Simulation summary

hydrolytic cleavage of the Si–Cl bond in SiCl2(OH)-Cl in liquid water, associative reaction in pure water with 3 more waters included explicitly | LC-ωPBE-D3(BJ)/SMD//B3LYP-D4 (remark: this method missed its lab check) | G(reactant complex) − G(separated reactants) at 25 °C 7.1 kJ mol⁻¹ | ΔG of TS1 for Si-O bond formation at 25 °C with respect to the separate reactants 40.0 kJ mol⁻¹ | relative Gibbs energy of intermediate 1 (adduct, 25 °C, separated reactants = 0) 20.2 kJ mol⁻¹ | Gibbs free energy of the second intermediate (adduct) relative to the separated reactants at 25 °C 8.1 kJ mol⁻¹ | TS3 free energy vs. free reactants (Si-Cl bond rupture, 25 °C) 10.0 kJ mol⁻¹ | Gibbs free energy change from the separated reactants to the product complex at 25 °C -32.9 kJ mol⁻¹
indium gallium zinc oxide (R3m), Be atom occupying a Ga lattice site (Be_{Ga}), ordered structure, charge state -1, phonon-carrier scattering neglected, defect concentration 1×10²⁰ cm⁻³, directionally averaged | PBEsol (partly with r2SCAN force constants) + T-matrix and Boltzmann transport (remark: the same calculation in r2SCAN missed its lab check on dopants that give free carriers; the defect's scattering is probably a little low; the real, disordered material conducts heat much less well) | κph at T = 200 K 32.0 W/m·K | κph at T = 400 K 14.3 W/m·K | κph at T = 600 K 9.24 W/m·K
TiSi2 (Cmcm), Si vacancy, the 4c Si site whose nearest neighbor is Si at 2.51 Å | PBEsol + dilute-defect thermodynamics (remark: not checked against measurements) | effective energy of formation of the defect at low temperature, stoichiometric crystal 1.19 eV
amorphous In-Ga-Zn oxide (In:Ga:Zn = 1:4:1), O atom (bonded to 1 In and 2 Ga at 1.84 to 2.46 Å), defect-free, quenched sample 1 | r2SCAN meta-GGA (remark: such values missed their lab check; a learned potential made the glass) | ¹⁷O QCC (C_Q) -3.48 MHz | asymmetry parameter η of the electric field gradient tensor 0.62
perovskite CaTiO3, (111) film at 0% biaxial strain, space group Pmn21, pseudocubic axes a ≤ b ≤ c | DFT (PBEsol) (remark: the same calculation in r2SCAN+rVV10 missed its lab check; functionals disagree on whether it's polar; the cell is polar, so this may be a frozen ferroelectric's response; r2SCAN+rVV10 missed a lab check of how strain shifts anatase's soft mode) | soft phonon frequency for polarization along a 85 cm-1 | frequency of the soft mode polarized along b 83 cm-1 | polar soft-mode frequency ωSM along c 83 cm-1 | soft-mode share of the a-axis lattice permittivity 0.57 | relative weight of the soft mode in the phonon part of the permittivity (E ∥ b) 0.47 | Δε_soft/ε_ion along c 0.47
4H-silicon carbide, W atom occupying a C lattice site (W_{C}), substitutional site 2b, coordination number 4 with Si ligands, mean bond length at the site 1.88 Å | r2SCAN meta-GGA | distance between W and its nearest neighbor Si in the 0 charge state 2.22 Å | W dopant offset from the lattice site at q = 0 1.08 Å | distance between W and its nearest neighbor Si in the -1 charge state 2.25 Å | W dopant offset from the lattice site at q = -1 1.09 Å
Si(100)-(2×1), with one H on each dimer atom, H2 adsorbed, 1.18 nm² cell, gas at 10 Pa | transition-state theory on ωB97M-V//r2SCAN+rVV10 (remark: not checked against measurements) | log10 of the equilibrium fractional coverage by the intact molecule at 250 °C, ignoring reactions -7.3
single O atom interacting with a free-standing graphene sheet with one C vacancy | HSE06-D3(BJ) on r2SCAN+rVV10 geometries (remark: barely checked against measurements) | binding energy at the most stable site (relative to the free atom, positive if bound) 7.73 eV | energy relative to ½ O2 (at its deepest site) -5.05 eV | energy relative to an adatom on the pristine sheet (at its deepest site) -6.13 eV
interstitial Cl in amorphous In-Ga oxide (In:Ga = 2:1), charge -1, as a chloride ion, with Cl bonded to Ga at 2.33 Å, In at 2.64 Å, In at 2.92 Å | r2SCAN meta-GGA (remark: a learned potential made the glass) | highest harmonic wavenumber of the defect with the host atoms frozen 289 cm-1 | Bader effective charge of that Cl -0.65 e
monolayer Ga2Se3 in the α-In2Se3 structure, biaxial strain ε = +1%, uniform polarization switching, fixed cell | HSE06 on r2SCAN+rVV10 geometries (remark: not checked against measurements; not at this method's own saddle) | switching barrier 17.39 meV per 5-atom cell
*HCOOH → *COOH + *H on Rh(111) predosed with chlorine to 6.0 atoms nm⁻², slab area 1.01 × 10⁻¹⁴ cm² per cell | RPBE//rev-vdW-DF2 (remark: any barrier to entering the layer is left out) | apparent activation energy relative to the gas-phase reactant 0.81 eV
the reaction cyclo[C(CH3)(SiH3)CHCHCHCH]* → (MeCp)* + SiH3* on Si-terminated PtSi(011) (axes b < a < c) | harmonic transition-state theory on rev-vdW-DF2 (remark: this method missed its lab check on barriers) | log10 of the forward rate constant in s⁻¹ at 200 °C 0.4 | log10 of the forward rate constant in s⁻¹ at 300 °C 2.5 | log10 of the forward rate constant in s⁻¹ at 400 °C 4.0 | log₁₀(k_−1/s⁻¹), reverse step, per site with θ = 1 for each reacting adsorbate, T = 300 °C -4.1 | log10 γ at 300 °C, γ = reaction probability per gas-surface collision -0.8
solution-phase oxidation by HO2⁻ of the Si–Si linkage in SiH2(OH)–SiH2F (a cluster mimicking silicon, with water as solvent), stepwise oxidative pathway, 1 M etchant, 3 added explicit waters | DLPNO-CCSD(T)/CBS//B3LYP-D4 plus ωB97M-V/SMD solvation (remark: this method missed its lab check; the change with temperature is unreliable) | log10 of the Eyring rate constant per bond (s⁻¹) at 80 °C and 1 M etchant 8.3
PhSH adsorbed on Ru(0001), with a full layer of H in fcc hollows, coverage 0.99 per nm², intact | vdW-DF2 (remark: not checked against measurements) | energy of adsorption, negative when adsorption is favorable -0.58 eV
*Al(CH3)2Cl2 + *CoCl → *Al(CH3)Cl2 + *Co(CH3)Cl on the mixed Al/Co-terminated CoAl(110) surface | harmonic transition-state theory on rev-vdW-DF2 (remark: this method missed its lab check on barriers; further bonds break past the saddle) | log₁₀(k_−1/s⁻¹), reverse step, per site with θ = 1 for each reacting adsorbate, T = 300 °C 10.7
gas-phase DEA reaction SiClI2 + e⁻ → SiI2 + Cl⁻ | r2SCAN-D4//ωB97X-D3(BJ) (remark: not checked against measurements) | thermochemical threshold at 0 K -0.38 eV
the reaction Ni(C2H5)Cl* + H* → NiCl* + C2H6* on Ni(111) | RPBE//rev-vdW-DF2 (remark: the saddle is only one stage's, and another may be higher; DFT didn't follow the whole path) | barrier height from the separately adsorbed reactants 0.28 eV
surface-bound NH3 on aluminum-terminated Al3Ta(110) | rev-vdW-DF2 | closest N(ads)–Al(surf) contact 2.10 Å | intra-adsorbate N–H bond length 1.03 Å
amorphous gallium zinc oxide with an atomic Ga:Zn ratio of 2:1, Ga atom (bonded to 4 O; 2.17 Å from the defect) at an O vacancy (charge +2; the missing O was bonded to 3 Ga; nearest metals Ga at 2.2 Å, Ga at 2.2 Å, Ga at 2.8 Å, Ga at 3.3 Å and Zn at 3.4 Å) | LAK on r2SCAN geometries (remark: such values missed their lab check; a learned potential made the glass; includes a lasting rearrangement of the glass) | ⁷¹Ga quadrupolar coupling constant C_Q -19.9 MHz
an isolated pair of neutral C and Mo atoms, lowest electronic state found, the interaction energy over the bare nuclei's repulsion | scalar-relativistic r2SCAN (remark: not checked against measurements) | V(r)/[Z₁Z₂e²/(4πε₀r)] at a separation of 0.4 Å 0.110 | V(r)/[Z₁Z₂e²/(4πε₀r)] at a separation of 0.45 Å 0.0898 | V(r)/[Z₁Z₂e²/(4πε₀r)] at a separation of 0.5 Å 0.0740 | V(r)/[Z₁Z₂e²/(4πε₀r)] at a separation of 0.6 Å 0.0512 | V(r)/[Z₁Z₂e²/(4πε₀r)] at a separation of 0.7 Å 0.0348 | V(r)/[Z₁Z₂e²/(4πε₀r)] at a separation of 0.8 Å 0.0230
CH3-terminated amorphous SiO2 (4.1 Si-CH3 nm⁻²), N atom (in a molecule with no bond to the surface; bonded to 2 C) of intact adsorbed 1,2,4-triazole, adsorbed at an areal density of 0.69/nm² | r2SCAN ΔSCF on r2SCAN+rVV10 geometries (remark: its lab check passed, but had no case like this; one small patch, and a learned potential made the glass) | N 1s core ionization energy (relative to the vacuum level of the surface with no adsorbate, calibrated using one experimental peak) 403.42 eV
gas-phase reaction SiCl3(OiPr) → SiHCl3 + Me2CO | transition-state theory on PBE0-D3(BJ) (remark: not checked against measurements) | log10 k∞ (s⁻¹) at 200 °C -17.8 | log10 k∞ (s⁻¹) at 300 °C -12.3 | log10 k∞ (s⁻¹) at 400 °C -8.5
the gas-phase dissociation GeH2Br → GeHBr + H | B2GP-PLYP-D3(BJ)//ωB97X-D3(BJ) (remark: not checked against measurements) | D_0 1.87 eV
a-SiBCN containing 8 at.% H (Si28B24N54C8H10 cell), one CH4 molecule, at the bottleneck of one cell, ring of 8 Si, 3 B and 11 N atoms, centered 1.61 Å from the nearest atom of the unperturbed glass, shortest contact H–H 1.89 Å | r2SCAN on r2SCAN+rVV10 geometries (remark: not checked against measurements; the glass is a bond-switching model; for the intact gas, which may also react with the glass) | gas permeation barrier, taken as the maximum insertion energy along the easiest path through the glass with respect to the free gas 2.26 eV
gas-phase dissociative ionization e⁻ + HfCp → Hf + Cp⁺ + 2 e⁻ | CCSD(T)//ωB97X-D3(BJ) (remark: not checked against measurements; spin-contaminated; an atom's spin-orbit lowering may be too small) | thermochemical threshold at 0 K 12.76 eV
gas-phase dissociative ionization e⁻ + Mn(EtCp)2 → Mn(EtCp) + EtCp⁺ + 2 e⁻ | B2GP-PLYP-D3(BJ)//ωB97X-D3(BJ) (remark: not checked against measurements; a ground state's spin is unsure) | thermochemical threshold at 0 K 10.69 eV
surface reaction CH3C(C)CH2(ads) → CH2CC(ads) + CH3(ads) on Mo/N-terminated β-Mo2N(001) | harmonic transition-state theory on r2SCAN+rVV10//rev-vdW-DF2 (remark: the same calculation in rev-vdW-DF2 missed its lab check on barriers; the program warned about an electronic state) | log₁₀(k_−1/s⁻¹), reverse step, per site with θ = 1 for each reacting adsorbate, T = 300 °C 3.2
SiH on CsCl-type RuSi(110) with mixed Ru/Si termination, slab area 0.97 × 10⁻¹⁴ cm² per cell | r2SCAN+rVV10//rev-vdW-DF2 (remark: not checked against measurements; the surface itself rearranges) | E_f per adsorbate at 6.2 nm⁻² (average, referenced to SiH4(g) and H2(g)) -0.72 eV | E_f per adsorbate at 10.3 nm⁻² (average, referenced to SiH4(g) and H2(g)) -0.51 eV | E_f per adsorbate at 12.3 nm⁻² (average, referenced to SiH4(g) and H2(g)) -0.37 eV | E_f per adsorbate at 14.4 nm⁻² (average, referenced to SiH4(g) and H2(g)) -0.28 eV | E_f per adsorbate at 16.5 nm⁻² (average, referenced to SiH4(g) and H2(g)) -0.10 eV
hole-induced peroxide defect (self-trapped holes, net charge +2) in amorphous In-Ga-Zn oxide of atomic ratio In:Ga:Zn = 2:1:1, on atoms up to a few Å from a valence-band-edge O atom initially bound to Ga at 1.88 Å and to Zn at 1.88 and 1.91 Å, Fermi energy at the conduction band edge, with respect to the perfect film | DD-PBE0 (remark: a learned potential made the glass; not checked against measurements, and a related check on crystals missed; one site in one model) | defect formation energy, q = +2 3.91 eV
Cd3Y (Cmcm), lattice parameters ordered b > a > c | r2SCAN meta-GGA | unit-cell parameter a 7.047 Å | b 10.935 Å | lattice constant c 4.845 Å; vs lab value: a = 7.044, b = 10.864, c = 4.837 Å (diffraction, on the paper's own axes)
V_N near the Si3N4/Si(111) interface, interface 2, depth 1.2 Å into a-Si3N4, 3 silicon neighbors | r2SCAN meta-GGA (remark: one site in one model; shallow levels aren't counted) | stable charge state q for EF = EV (Si) 1 e | q(EF = EC), Si -1 e
the gas-phase dissociative electron attachment e⁻ + tBuF → tBu + F⁻, parent molecule: tert-butyl fluoride | B2GP-PLYP-D3(BJ)//ωB97X-D3(BJ) (remark: not checked against measurements) | thermochemical threshold at 0 K 1.51 eV